DFT results

- Y2Se3 (R-3): DFT-r2SCAN cell volume per atom 29.8 Å³/atom
- CdSnO2 (Pmn21), +0.75% uniaxial strain along [010]: r2SCAN+rVV10 cell volume per atom 15.5 Å³/atom
- In3Al4As4Sb3 (R3m, #160): DFT-PBEsol cell volume per atom 27.8 Å³/atom
- Zr2TiMoN4 (zirconium titanium molybdenum nitride) (P2/m, #10), +1.5% biaxial strain in the (100) plane: DFT-r2SCAN cell volume per atom 11.1 Å³/atom
- ZnTe (P6422), -1.2% biaxial strain in the (11-20) plane: Stillinger-Weber (force field) (remark: doubtful: it relaxed to a cell whose proportions differ from the given one's by over 8%) cell volume per atom 26.9 Å³/atom [experiment: unstrained ZnTe (F-43m): volume 28.22 Å³/atom (diffraction)]
- Cd5SSeTe3 (R3m, #160): DFT-PBEsol cell volume per atom 31.0 Å³/atom
- Ca-Ga compound Ca3Ga (P4/mmm, #123): DFT-r2SCAN cell volume per atom 33.2 Å³/atom
- Ba2YFe3O8 (barium yttrium iron oxide) (P4/mmm, #123), -0.75% biaxial strain in the (100) plane: CHGNet 0.3.0 (machine-learned potential) cell volume per atom 13.5 Å³/atom
- GdHgAsO (P4/nmm, #129): DFT-r2SCAN cell volume per atom 19.5 Å³/atom
- W-Rh-Ni-Ag compound WRhNiAg (P4mm, #99): DFT-PBEsol cell volume per atom 13.9 Å³/atom
- Ca3SiO (Imma, #74): MACE-MPA-0 (machine-learned potential) cell volume per atom 21.5 Å³/atom [experiment: Ca3SiO (Pnma): volume 20.98 Å³/atom (diffraction)]
- Rh3P2 (rhodium phosphide) (P-4m2, #115): DFT-r2SCAN cell volume per atom 13.9 Å³/atom
- AlGa3P2As2 (Cm, #8), at 3 GPa: GFN1-xTB (tight binding) cell volume per atom 21.7 Å³/atom
- BaSr3O3 (R3m): DFT-HSE06 cell volume per atom 27.7 Å³/atom
- rhombohedral Bi (R-3m): DFT-r2SCAN cell volume per atom 36.7 Å³/atom [experiment: volume 35.38 Å³/atom (diffraction)]
- Pd-In compound PdIn (C2/m, #12): DFT-HSE06 cell volume per atom 18.7 Å³/atom
- Ge5Se7 (C2/m, #12), +1% uniaxial strain along [100]: DFT-PBEsol cell volume per atom 22.1 Å³/atom
- YSc2Ge4 (yttrium scandium germanide) (Immm, #71): DFT-PBEsol cell volume per atom 19.4 Å³/atom
- K2PdHg2Cl8 (potassium palladium mercury chloride) (C2/m, #12): DFT (LDA) (remark: doubtful: it relaxed to a cell whose proportions differ from the given one's by over 8%) cell volume per atom 22.4 Å³/atom
- HfTiGe (hafnium titanium germanide) (P4/nmm, #129): DFT-PBEsol cell volume per atom 17.2 Å³/atom
- Ag2ZnSiS4 (I-4), -3% biaxial strain in the (001) plane: SevenNet-l3i5 (machine-learned potential) cell volume per atom 21.0 Å³/atom
- FeCu2Ga (P4/mmm): DFT-PBEsol cell volume per atom 11.8 Å³/atom
- Bi3SbV4O16 (P2, #3), +1.6% biaxial strain in the (100) plane: DFT-r2SCAN cell volume per atom 13.6 Å³/atom
- Zn2SiO4 (I-42d), -3% uniaxial strain along [001]: rigid-ion Morse (force field) cell volume per atom 11.3 Å³/atom [experiment: unstrained Zn2SiO4 (R-3): volume 12.46 Å³/atom (diffraction)]
- Pd-Au-Cu compound Pd6AuCu (P4/mmm, #123), -1.2% uniaxial strain along [001]: DFT-HSE06 cell volume per atom 14.9 Å³/atom
- Ti2RhNiAg2Al2 (F222, #22): PET-OMat-S (machine-learned potential) cell volume per atom 15.5 Å³/atom
- Cu4Ge2SeSTe4 (Cm, #8): DFT-HSE06 cell volume per atom 24.6 Å³/atom
- Ba3ZrTi2O9 (barium zirconium titanium oxide) (Cmmm, #65), at 6 GPa: PET-MAD-S 1.6 (machine-learned potential) cell volume per atom 13.0 Å³/atom
- Ti8C2N3 (C2/m, #12), at 6 GPa: DFT-r2SCAN cell volume per atom 11.5 Å³/atom
- ZrPt2Se4Te2 (Cm): BEEF-vdW cell volume per atom 26.6 Å³/atom
- Hf3ZrC2 (Pm): DFT-PBEsol cell volume per atom 16.2 Å³/atom
- Nb-Cu compound NbCu7 (Fm-3m, #225), -1.6% biaxial strain in the (001) plane: DFT-PBEsol (remark: doubtful: the cells may be in different spin or electronic states, so their differences needn't come from the stated change) cell volume per atom 12.3 Å³/atom